Compound  Space group  System  Functional  Remark  Result  expt.
Sc<sub>4</sub>RuAu<sub>2</sub>Ga  R-3m  -  HSE  -  formation energy per atom -0.77 eV/atom  -
Co<sub>5</sub>Ga<sub>6</sub>  Immm  -  r²SCAN  -  V/N 12.2 Å³ per atom  -
Al₂Cu₂PtRu  Fmm2  at the lattice parameters of RuCoCu₂Al₂  r²SCAN  -  mean nearest-neighbour distance 2.422 angstrom; average nearest-neighbor distance at the 13-coordinate Pt site 2.748 angstrom  -
L12 Pt<sub>3</sub>Ag  -  +1.5% strain applied along the [111] axis  HSE  -  computed band gap 0.00 eV  -
BaAs3  P21/c  -  HSE  doubtful: it includes the strain energy of another functional's geometry  formation energy per atom -0.73 eV/atom  -
FeB-type TiSi  Pnma  strained +1.5% in shear between [010] and [001]  HSE  -  computed band gap 0.00 eV  unstrained TiSi (Pnma): band gap 0 eV (metallic, no gap)
ordered Mg<sub>0.6</sub>Hg<sub>0.4</sub>S  I-4m2  -  PET-MAD-S 1.6 (machine-learned potential)  without LO-TO splitting  highest phonon wavenumber at q = 0 (without LO–TO splitting) 382 cm^-1  -
LaZrNbO<sub>6</sub>  P-31c  -  HSE  doubtful  CBM effective mass 1.87 mₑ  -
CuCdHgGaTe<sub>4</sub>  I-4  -  GW (G0W0@HSE06)  -  computed band gap 1.08 eV  -
C4F6  R-3m  at 4.5 GPa  MACE-MPA-0+D3(BJ) (machine-learned potential)  -  V/N 11.5 Å³ per atom  -
BaLuCuFeO<sub>5</sub>  P4mm  +0.75% strain applied along the [110] axis  r²SCAN  not the ground state  near-Fermi-level density of states (DOS, window half-width ≈ 0.2 eV) 0.112 states/eV per atom; DOS spin polarization near E<sub>F</sub> 32.17 %; highest spin moment of any atom 3.989 μB; E(ε) − E(0) 0.548 meV atom⁻¹; stress along the uniaxial loading direction (positive for tension) 2.132 GPa  -
ZrZnSnAl  Pmmm  -  PET-OMat-S (machine-learned potential)  -  lowest zone-center optical phonon frequency (negative if imaginary) 89.99 cm^-1  -
Sc<sub>5</sub>PSe<sub>4</sub>  I4/m  at p = 2 GPa  SG4  -  near-Fermi-level density of states (DOS, window half-width ≈ 0.2 eV) 0.490 states/eV per atom  -
Ag2InSeS2  Cc  +3% biaxial strain in the (001) plane, other dimensions held  SOGGA  -  computed band gap 0.00 eV  -
orthorhombic CdP<sub>2</sub>  -  -  GGA-PBEsol  -  V/N 22.8 Å³ per atom  volume 23.07 Å³/atom (diffraction)
ordered ScSi<sub>1.25</sub>Ge<sub>0.75</sub>  Cm  -  revTPSS  doubtful: it includes the strain energy of another functional's geometry  formation energy per atom -0.65 eV/atom  -